Simulation summary

* perovskite holmium scandium oxide: HSE06 (remark: 4f levels left out) calculated E_gap 6.39 eV; vs measured: HoScO3 (Pnma): optical gap = 5.95 eV (extrapolated as a direct gap, at an unstated temperature, by spectroscopic ellipsometry, on a film)